{"formula": "V₄YGd₃O₁₆", "sg": "C222", "xc": "r2SCAN", "remark": "without scattering by spins", "κph,a (300 K, r2SCAN BTE) [W/m·K]": 7.37, "b-axis lattice thermal conductivity at 300 K from the Boltzmann transport equation with r2SCAN [W/m·K]": 6.12, "r2SCAN BTE lattice thermal conductivity along c at 300 K [W/m·K]": 5.95, "isotropic average of the lattice thermal conductivity tensor at 300 K without isotopic disorder (phonon Boltzmann equation, r2SCAN meta-GGA) [W/m·K]": 6.50, "lattice thermal conductivity along the most conductive direction at 300 K (BTE, r2SCAN) [W/m·K]": 7.37}
{"formula": "ZnMg₂LaP₃", "sg": "P6₃/mmc", "xc": "r2SCAN", "κph,a (300 K, r2SCAN BTE) [W/m·K]": 10.40, "b-axis lattice thermal conductivity at 300 K from the Boltzmann transport equation with r2SCAN [W/m·K]": 10.40, "r2SCAN BTE lattice thermal conductivity along c at 300 K [W/m·K]": 4.26, "cutoff MFP giving half of the total lattice thermal conductivity at 300 K by the BTE with the r2SCAN meta-GGA [nm]": 43.6, "isotropic average of the lattice thermal conductivity tensor at 300 K without isotopic disorder (phonon Boltzmann equation, r2SCAN meta-GGA) [W/m·K]": 8.62, "Γ_4ph/Γ_total of heat-carrying phonons at 300 K (r2SCAN, BTE) [%]": 6.3}
{"formula": "Ca₆N₃I₂Br", "sg": "P3̄m1", "xc": "r2SCAN", "κph,a (300 K, r2SCAN BTE) [W/m·K]": 4.83, "b-axis lattice thermal conductivity at 300 K from the Boltzmann transport equation with r2SCAN [W/m·K]": 4.83, "r2SCAN BTE lattice thermal conductivity along c at 300 K [W/m·K]": 2.24, "cutoff MFP giving half of the total lattice thermal conductivity at 300 K by the BTE with the r2SCAN meta-GGA [nm]": 12.3, "isotropic average of the lattice thermal conductivity tensor at 300 K without isotopic disorder (phonon Boltzmann equation, r2SCAN meta-GGA) [W/m·K]": 3.99, "Γ_4ph/Γ_total of heat-carrying phonons at 300 K (r2SCAN, BTE) [%]": 7.8}
{"formula": "BeSnP2", "sg": "I-42d", "xc": "r2SCAN+rVV10", "κph,a (300 K, r2SCAN BTE) [W/m·K]": 36.43, "b-axis lattice thermal conductivity at 300 K from the Boltzmann transport equation with r2SCAN [W/m·K]": 36.43, "r2SCAN BTE lattice thermal conductivity along c at 300 K [W/m·K]": 32.65, "cutoff MFP giving half of the total lattice thermal conductivity at 300 K by the BTE with the r2SCAN meta-GGA [nm]": 413.8, "isotropic average of the lattice thermal conductivity tensor at 300 K without isotopic disorder (phonon Boltzmann equation, r2SCAN meta-GGA) [W/m·K]": 41.53, "Γ_4ph/Γ_total of heat-carrying phonons at 300 K (r2SCAN, BTE) [%]": 6.6}
{"formula": "InCdSbTe", "sg": "R3m", "xc": "r2SCAN+rVV10", "κph,a (300 K, r2SCAN BTE) [W/m·K]": 5.54, "b-axis lattice thermal conductivity at 300 K from the Boltzmann transport equation with r2SCAN [W/m·K]": 5.54, "r2SCAN BTE lattice thermal conductivity along c at 300 K [W/m·K]": 5.27, "cutoff MFP giving half of the total lattice thermal conductivity at 300 K by the BTE with the r2SCAN meta-GGA [nm]": 111.9, "isotropic average of the lattice thermal conductivity tensor at 300 K without isotopic disorder (phonon Boltzmann equation, r2SCAN meta-GGA) [W/m·K]": 5.51, "Γ_4ph/Γ_total of heat-carrying phonons at 300 K (r2SCAN, BTE) [%]": 25.0}
{"formula": "ZnHg₂Te₃", "sg": "Cc", "xc": "r2SCAN+rVV10", "κph,a (300 K, r2SCAN BTE) [W/m·K]": 0.66, "b-axis lattice thermal conductivity at 300 K from the Boltzmann transport equation with r2SCAN [W/m·K]": 0.51, "r2SCAN BTE lattice thermal conductivity along c at 300 K [W/m·K]": 0.64, "cutoff MFP giving half of the total lattice thermal conductivity at 300 K by the BTE with the r2SCAN meta-GGA [nm]": 33.9, "isotropic average of the lattice thermal conductivity tensor at 300 K without isotopic disorder (phonon Boltzmann equation, r2SCAN meta-GGA) [W/m·K]": 0.61, "Γ_4ph/Γ_total of heat-carrying phonons at 300 K (r2SCAN, BTE) [%]": 34.1}
{"formula": "SiS", "sg": "Cmc2₁", "xc": "r2SCAN+rVV10", "κph,a (300 K, r2SCAN BTE) [W/m·K]": 21.31, "b-axis lattice thermal conductivity at 300 K from the Boltzmann transport equation with r2SCAN [W/m·K]": 1.37, "r2SCAN BTE lattice thermal conductivity along c at 300 K [W/m·K]": 16.25, "cutoff MFP giving half of the total lattice thermal conductivity at 300 K by the BTE with the r2SCAN meta-GGA [nm]": 22.2, "isotropic average of the lattice thermal conductivity tensor at 300 K without isotopic disorder (phonon Boltzmann equation, r2SCAN meta-GGA) [W/m·K]": 13.14, "Γ_4ph/Γ_total of heat-carrying phonons at 300 K (r2SCAN, BTE) [%]": 22.0}
{"formula": "GaP", "xc": "r2SCAN", "κph,a (300 K, r2SCAN BTE) [W/m·K]": 102.06, "b-axis lattice thermal conductivity at 300 K from the Boltzmann transport equation with r2SCAN [W/m·K]": 102.06, "r2SCAN BTE lattice thermal conductivity along c at 300 K [W/m·K]": 102.06, "cutoff MFP giving half of the total lattice thermal conductivity at 300 K by the BTE with the r2SCAN meta-GGA [nm]": 726.5, "isotropic average of the lattice thermal conductivity tensor at 300 K without isotopic disorder (phonon Boltzmann equation, r2SCAN meta-GGA) [W/m·K]": 112.95, "Γ_4ph/Γ_total of heat-carrying phonons at 300 K (r2SCAN, BTE) [%]": 14.8, "experimental value": "thermal conductivity = 0.8 W/(cm K) (zincblende, 300 K), thermal conductivity = 77 W/(m K) (zincblende, 298 K)"}
{"formula": "double perovskite WZnBa₂O₆", "xc": "r2SCAN", "κph,a (300 K, r2SCAN BTE) [W/m·K]": 4.54, "b-axis lattice thermal conductivity at 300 K from the Boltzmann transport equation with r2SCAN [W/m·K]": 4.54, "r2SCAN BTE lattice thermal conductivity along c at 300 K [W/m·K]": 4.54, "cutoff MFP giving half of the total lattice thermal conductivity at 300 K by the BTE with the r2SCAN meta-GGA [nm]": 10.5, "isotropic average of the lattice thermal conductivity tensor at 300 K without isotopic disorder (phonon Boltzmann equation, r2SCAN meta-GGA) [W/m·K]": 4.57, "Γ_4ph/Γ_total of heat-carrying phonons at 300 K (r2SCAN, BTE) [%]": 11.0}
{"formula": "LaNbO4", "sg": "I41/a", "xc": "r2SCAN", "κph,a (300 K, r2SCAN BTE) [W/m·K]": 2.89, "b-axis lattice thermal conductivity at 300 K from the Boltzmann transport equation with r2SCAN [W/m·K]": 2.32, "r2SCAN BTE lattice thermal conductivity along c at 300 K [W/m·K]": 3.38, "cutoff MFP giving half of the total lattice thermal conductivity at 300 K by the BTE with the r2SCAN meta-GGA [nm]": 6.2, "isotropic average of the lattice thermal conductivity tensor at 300 K without isotopic disorder (phonon Boltzmann equation, r2SCAN meta-GGA) [W/m·K]": 2.88, "Γ_4ph/Γ_total of heat-carrying phonons at 300 K (r2SCAN, BTE) [%]": 19.5}
{"formula": "TiGeO4", "sg": "Cmmm", "xc": "r2SCAN", "κph,a (300 K, r2SCAN BTE) [W/m·K]": 12.87, "b-axis lattice thermal conductivity at 300 K from the Boltzmann transport equation with r2SCAN [W/m·K]": 16.60, "r2SCAN BTE lattice thermal conductivity along c at 300 K [W/m·K]": 27.53, "cutoff MFP giving half of the total lattice thermal conductivity at 300 K by the BTE with the r2SCAN meta-GGA [nm]": 22.9, "isotropic average of the lattice thermal conductivity tensor at 300 K without isotopic disorder (phonon Boltzmann equation, r2SCAN meta-GGA) [W/m·K]": 19.31, "Γ_4ph/Γ_total of heat-carrying phonons at 300 K (r2SCAN, BTE) [%]": 6.5}
{"formula": "BaHgO2", "sg": "R-3m", "xc": "r2SCAN", "κph,a (300 K, r2SCAN BTE) [W/m·K]": 5.91, "b-axis lattice thermal conductivity at 300 K from the Boltzmann transport equation with r2SCAN [W/m·K]": 5.91, "r2SCAN BTE lattice thermal conductivity along c at 300 K [W/m·K]": 9.87, "cutoff MFP giving half of the total lattice thermal conductivity at 300 K by the BTE with the r2SCAN meta-GGA [nm]": 63.0, "isotropic average of the lattice thermal conductivity tensor at 300 K without isotopic disorder (phonon Boltzmann equation, r2SCAN meta-GGA) [W/m·K]": 7.27, "Γ_4ph/Γ_total of heat-carrying phonons at 300 K (r2SCAN, BTE) [%]": 14.0}
{"formula": "chalcopyrite AlAgTe₂", "xc": "r2SCAN", "κph,a (300 K, r2SCAN BTE) [W/m·K]": 1.65, "b-axis lattice thermal conductivity at 300 K from the Boltzmann transport equation with r2SCAN [W/m·K]": 1.65, "r2SCAN BTE lattice thermal conductivity along c at 300 K [W/m·K]": 1.58, "cutoff MFP giving half of the total lattice thermal conductivity at 300 K by the BTE with the r2SCAN meta-GGA [nm]": 67.2, "isotropic average of the lattice thermal conductivity tensor at 300 K without isotopic disorder (phonon Boltzmann equation, r2SCAN meta-GGA) [W/m·K]": 1.63, "Γ_4ph/Γ_total of heat-carrying phonons at 300 K (r2SCAN, BTE) [%]": 24.1}
{"formula": "chalcopyrite MgSiAs₂", "xc": "r2SCAN", "κph,a (300 K, r2SCAN BTE) [W/m·K]": 20.94, "b-axis lattice thermal conductivity at 300 K from the Boltzmann transport equation with r2SCAN [W/m·K]": 20.94, "r2SCAN BTE lattice thermal conductivity along c at 300 K [W/m·K]": 21.36, "cutoff MFP giving half of the total lattice thermal conductivity at 300 K by the BTE with the r2SCAN meta-GGA [nm]": 231.1, "isotropic average of the lattice thermal conductivity tensor at 300 K without isotopic disorder (phonon Boltzmann equation, r2SCAN meta-GGA) [W/m·K]": 21.32, "Γ_4ph/Γ_total of heat-carrying phonons at 300 K (r2SCAN, BTE) [%]": 10.6}
{"formula": "Sr2SCl2", "sg": "P-3m1", "xc": "r2SCAN+rVV10", "κph,a (300 K, r2SCAN BTE) [W/m·K]": 1.46, "b-axis lattice thermal conductivity at 300 K from the Boltzmann transport equation with r2SCAN [W/m·K]": 1.46, "r2SCAN BTE lattice thermal conductivity along c at 300 K [W/m·K]": 1.33, "cutoff MFP giving half of the total lattice thermal conductivity at 300 K by the BTE with the r2SCAN meta-GGA [nm]": 5.9, "isotropic average of the lattice thermal conductivity tensor at 300 K without isotopic disorder (phonon Boltzmann equation, r2SCAN meta-GGA) [W/m·K]": 1.42, "Γ_4ph/Γ_total of heat-carrying phonons at 300 K (r2SCAN, BTE) [%]": 12.3}
{"formula": "GaLaBaO₄", "sg": "P2₁2₁2₁", "xc": "r2SCAN", "κph,a (300 K, r2SCAN BTE) [W/m·K]": 2.07, "b-axis lattice thermal conductivity at 300 K from the Boltzmann transport equation with r2SCAN [W/m·K]": 1.98, "r2SCAN BTE lattice thermal conductivity along c at 300 K [W/m·K]": 2.07, "cutoff MFP giving half of the total lattice thermal conductivity at 300 K by the BTE with the r2SCAN meta-GGA [nm]": 24.4, "isotropic average of the lattice thermal conductivity tensor at 300 K without isotopic disorder (phonon Boltzmann equation, r2SCAN meta-GGA) [W/m·K]": 2.05, "Γ_4ph/Γ_total of heat-carrying phonons at 300 K (r2SCAN, BTE) [%]": 7.0}
{"formula": "ZnTe", "xc": "r2SCAN", "κph,a (300 K, r2SCAN BTE) [W/m·K]": 18.97, "b-axis lattice thermal conductivity at 300 K from the Boltzmann transport equation with r2SCAN [W/m·K]": 18.97, "r2SCAN BTE lattice thermal conductivity along c at 300 K [W/m·K]": 18.97, "cutoff MFP giving half of the total lattice thermal conductivity at 300 K by the BTE with the r2SCAN meta-GGA [nm]": 459.8, "isotropic average of the lattice thermal conductivity tensor at 300 K without isotopic disorder (phonon Boltzmann equation, r2SCAN meta-GGA) [W/m·K]": 19.78, "Γ_4ph/Γ_total of heat-carrying phonons at 300 K (r2SCAN, BTE) [%]": 23.3, "experimental value": "thermal conductivity = 0.18 W/(cm K) (300 K, lattice part), thermal conductivity = 18 W/(m K) (300 K)"}
{"formula": "AlNaK₂As₂", "sg": "Ibam", "xc": "r2SCAN+rVV10", "κph,a (300 K, r2SCAN BTE) [W/m·K]": 2.30, "b-axis lattice thermal conductivity at 300 K from the Boltzmann transport equation with r2SCAN [W/m·K]": 1.42, "r2SCAN BTE lattice thermal conductivity along c at 300 K [W/m·K]": 3.45, "cutoff MFP giving half of the total lattice thermal conductivity at 300 K by the BTE with the r2SCAN meta-GGA [nm]": 18.4, "isotropic average of the lattice thermal conductivity tensor at 300 K without isotopic disorder (phonon Boltzmann equation, r2SCAN meta-GGA) [W/m·K]": 2.40, "Γ_4ph/Γ_total of heat-carrying phonons at 300 K (r2SCAN, BTE) [%]": 10.0}
{"formula": "Bi₂Se₃", "sg": "R3̄m", "xc": "r2SCAN+rVV10", "κph,a (300 K, r2SCAN BTE) [W/m·K]": 2.66, "b-axis lattice thermal conductivity at 300 K from the Boltzmann transport equation with r2SCAN [W/m·K]": 2.66, "r2SCAN BTE lattice thermal conductivity along c at 300 K [W/m·K]": 0.80, "cutoff MFP giving half of the total lattice thermal conductivity at 300 K by the BTE with the r2SCAN meta-GGA [nm]": 33.4, "isotropic average of the lattice thermal conductivity tensor at 300 K without isotopic disorder (phonon Boltzmann equation, r2SCAN meta-GGA) [W/m·K]": 2.04, "Γ_4ph/Γ_total of heat-carrying phonons at 300 K (r2SCAN, BTE) [%]": 6.0, "experimental value": "thermal conductivity = 2.5 W/(m K) (in the basal plane, 300 K), thermal conductivity = 2.4 W/(m K) (298 K)"}
{"formula": "clinopyroxene ZnSiO3", "sg": "C2/c", "xc": "r2SCAN", "κph,a (300 K, r2SCAN BTE) [W/m·K]": 2.40, "b-axis lattice thermal conductivity at 300 K from the Boltzmann transport equation with r2SCAN [W/m·K]": 2.33, "r2SCAN BTE lattice thermal conductivity along c at 300 K [W/m·K]": 5.28, "cutoff MFP giving half of the total lattice thermal conductivity at 300 K by the BTE with the r2SCAN meta-GGA [nm]": 9.6, "isotropic average of the lattice thermal conductivity tensor at 300 K without isotopic disorder (phonon Boltzmann equation, r2SCAN meta-GGA) [W/m·K]": 3.59, "Γ_4ph/Γ_total of heat-carrying phonons at 300 K (r2SCAN, BTE) [%]": 15.5}
{"formula": "ZrAsTe", "sg": "Immm", "xc": "r2SCAN+rVV10", "remark": "without scattering by electrons; metallic, and in good metals electrons carry most of the heat; the lattice part leaves out scattering by electrons, so may be too high", "κph,a (300 K, r2SCAN BTE) [W/m·K]": 15.26, "b-axis lattice thermal conductivity at 300 K from the Boltzmann transport equation with r2SCAN [W/m·K]": 7.35, "r2SCAN BTE lattice thermal conductivity along c at 300 K [W/m·K]": 8.76, "isotropic average of the lattice thermal conductivity tensor at 300 K without isotopic disorder (phonon Boltzmann equation, r2SCAN meta-GGA) [W/m·K]": 10.88, "lattice thermal conductivity along the most conductive direction at 300 K (BTE, r2SCAN) [W/m·K]": 15.26}
{"formula": "BiLaSe", "sg": "P4/nmm", "xc": "r2SCAN", "remark": "without scattering by electrons; metallic, and in good metals electrons carry most of the heat; the lattice part leaves out scattering by electrons, so may be too high", "κph,a (300 K, r2SCAN BTE) [W/m·K]": 6.14, "b-axis lattice thermal conductivity at 300 K from the Boltzmann transport equation with r2SCAN [W/m·K]": 6.14, "r2SCAN BTE lattice thermal conductivity along c at 300 K [W/m·K]": 1.73, "isotropic average of the lattice thermal conductivity tensor at 300 K without isotopic disorder (phonon Boltzmann equation, r2SCAN meta-GGA) [W/m·K]": 4.71, "lattice thermal conductivity along the most conductive direction at 300 K (BTE, r2SCAN) [W/m·K]": 6.14}
{"formula": "PbAl₂Te", "sg": "I4̄2d", "xc": "r2SCAN+rVV10", "κph,a (300 K, r2SCAN BTE) [W/m·K]": 8.40, "b-axis lattice thermal conductivity at 300 K from the Boltzmann transport equation with r2SCAN [W/m·K]": 8.40, "r2SCAN BTE lattice thermal conductivity along c at 300 K [W/m·K]": 7.01, "cutoff MFP giving half of the total lattice thermal conductivity at 300 K by the BTE with the r2SCAN meta-GGA [nm]": 223.7, "isotropic average of the lattice thermal conductivity tensor at 300 K without isotopic disorder (phonon Boltzmann equation, r2SCAN meta-GGA) [W/m·K]": 8.03, "Γ_4ph/Γ_total of heat-carrying phonons at 300 K (r2SCAN, BTE) [%]": 14.0}
{"formula": "BaTe₂", "sg": "I4/mcm", "xc": "r2SCAN", "κph,a (300 K, r2SCAN BTE) [W/m·K]": 1.42, "b-axis lattice thermal conductivity at 300 K from the Boltzmann transport equation with r2SCAN [W/m·K]": 1.42, "r2SCAN BTE lattice thermal conductivity along c at 300 K [W/m·K]": 1.39, "cutoff MFP giving half of the total lattice thermal conductivity at 300 K by the BTE with the r2SCAN meta-GGA [nm]": 9.4, "isotropic average of the lattice thermal conductivity tensor at 300 K without isotopic disorder (phonon Boltzmann equation, r2SCAN meta-GGA) [W/m·K]": 1.42, "Γ_4ph/Γ_total of heat-carrying phonons at 300 K (r2SCAN, BTE) [%]": 9.5}
{"formula": "orthorhombic perovskite GaGdO₃", "xc": "r2SCAN", "remark": "without scattering by spins", "κph,a (300 K, r2SCAN BTE) [W/m·K]": 6.00, "b-axis lattice thermal conductivity at 300 K from the Boltzmann transport equation with r2SCAN [W/m·K]": 7.27, "r2SCAN BTE lattice thermal conductivity along c at 300 K [W/m·K]": 7.22, "isotropic average of the lattice thermal conductivity tensor at 300 K without isotopic disorder (phonon Boltzmann equation, r2SCAN meta-GGA) [W/m·K]": 6.90, "lattice thermal conductivity along the most conductive direction at 300 K (BTE, r2SCAN) [W/m·K]": 7.27}
{"formula": "ZnMg₁₄CaO₁₆", "sg": "I4/mmm", "xc": "r2SCAN", "κph,a (300 K, r2SCAN BTE) [W/m·K]": 17.11, "b-axis lattice thermal conductivity at 300 K from the Boltzmann transport equation with r2SCAN [W/m·K]": 17.11, "r2SCAN BTE lattice thermal conductivity along c at 300 K [W/m·K]": 17.29, "cutoff MFP giving half of the total lattice thermal conductivity at 300 K by the BTE with the r2SCAN meta-GGA [nm]": 136.8, "isotropic average of the lattice thermal conductivity tensor at 300 K without isotopic disorder (phonon Boltzmann equation, r2SCAN meta-GGA) [W/m·K]": 17.66, "Γ_4ph/Γ_total of heat-carrying phonons at 300 K (r2SCAN, BTE) [%]": 6.8}
{"formula": "AlZnAsSe", "sg": "R3m", "xc": "r2SCAN", "κph,a (300 K, r2SCAN BTE) [W/m·K]": 19.28, "b-axis lattice thermal conductivity at 300 K from the Boltzmann transport equation with r2SCAN [W/m·K]": 19.28, "r2SCAN BTE lattice thermal conductivity along c at 300 K [W/m·K]": 15.95, "cutoff MFP giving half of the total lattice thermal conductivity at 300 K by the BTE with the r2SCAN meta-GGA [nm]": 93.7, "isotropic average of the lattice thermal conductivity tensor at 300 K without isotopic disorder (phonon Boltzmann equation, r2SCAN meta-GGA) [W/m·K]": 18.99, "Γ_4ph/Γ_total of heat-carrying phonons at 300 K (r2SCAN, BTE) [%]": 11.3}
{"formula": "Cu₂SiSe₂S", "sg": "Cmc2₁", "xc": "r2SCAN", "κph,a (300 K, r2SCAN BTE) [W/m·K]": 3.99, "b-axis lattice thermal conductivity at 300 K from the Boltzmann transport equation with r2SCAN [W/m·K]": 3.99, "r2SCAN BTE lattice thermal conductivity along c at 300 K [W/m·K]": 4.71, "cutoff MFP giving half of the total lattice thermal conductivity at 300 K by the BTE with the r2SCAN meta-GGA [nm]": 198.4, "isotropic average of the lattice thermal conductivity tensor at 300 K without isotopic disorder (phonon Boltzmann equation, r2SCAN meta-GGA) [W/m·K]": 4.27, "four-phonon contribution to the total scattering rate of heat-carrying phonons at 300 K (r2SCAN) [%]": 13.09}
{"formula": "ilmenite BiNaO₃", "sg": "R3̄", "xc": "r2SCAN", "κph,a (300 K, r2SCAN BTE) [W/m·K]": 6.48, "b-axis lattice thermal conductivity at 300 K from the Boltzmann transport equation with r2SCAN [W/m·K]": 6.48, "r2SCAN BTE lattice thermal conductivity along c at 300 K [W/m·K]": 2.39, "cutoff MFP giving half of the total lattice thermal conductivity at 300 K by the BTE with the r2SCAN meta-GGA [nm]": 32.9, "isotropic average of the lattice thermal conductivity tensor at 300 K without isotopic disorder (phonon Boltzmann equation, r2SCAN meta-GGA) [W/m·K]": 5.12, "Γ_4ph/Γ_total of heat-carrying phonons at 300 K (r2SCAN, BTE) [%]": 8.0}
{"formula": "AlZnCuTe₃", "sg": "Cm", "xc": "r2SCAN+rVV10", "κph,a (300 K, r2SCAN BTE) [W/m·K]": 10.77, "b-axis lattice thermal conductivity at 300 K from the Boltzmann transport equation with r2SCAN [W/m·K]": 12.35, "r2SCAN BTE lattice thermal conductivity along c at 300 K [W/m·K]": 10.32, "cutoff MFP giving half of the total lattice thermal conductivity at 300 K by the BTE with the r2SCAN meta-GGA [nm]": 163.9, "isotropic average of the lattice thermal conductivity tensor at 300 K without isotopic disorder (phonon Boltzmann equation, r2SCAN meta-GGA) [W/m·K]": 11.43, "Γ_4ph/Γ_total of heat-carrying phonons at 300 K (r2SCAN, BTE) [%]": 16.2}
{"formula": "Ta₂Cd₄O₉", "sg": "P3̄c1", "xc": "r2SCAN", "κph,a (300 K, r2SCAN BTE) [W/m·K]": 3.61, "b-axis lattice thermal conductivity at 300 K from the Boltzmann transport equation with r2SCAN [W/m·K]": 3.61, "r2SCAN BTE lattice thermal conductivity along c at 300 K [W/m·K]": 3.65, "cutoff MFP giving half of the total lattice thermal conductivity at 300 K by the BTE with the r2SCAN meta-GGA [nm]": 35.7, "isotropic average of the lattice thermal conductivity tensor at 300 K without isotopic disorder (phonon Boltzmann equation, r2SCAN meta-GGA) [W/m·K]": 3.68, "Γ_4ph/Γ_total of heat-carrying phonons at 300 K (r2SCAN, BTE) [%]": 9.1}
{"formula": "Al2SbAs", "sg": "P-4m2", "xc": "r2SCAN+rVV10", "κph,a (300 K, r2SCAN BTE) [W/m·K]": 54.32, "b-axis lattice thermal conductivity at 300 K from the Boltzmann transport equation with r2SCAN [W/m·K]": 54.32, "r2SCAN BTE lattice thermal conductivity along c at 300 K [W/m·K]": 44.38, "cutoff MFP giving half of the total lattice thermal conductivity at 300 K by the BTE with the r2SCAN meta-GGA [nm]": 273.9, "isotropic average of the lattice thermal conductivity tensor at 300 K without isotopic disorder (phonon Boltzmann equation, r2SCAN meta-GGA) [W/m·K]": 52.18, "Γ_4ph/Γ_total of heat-carrying phonons at 300 K (r2SCAN, BTE) [%]": 17.0}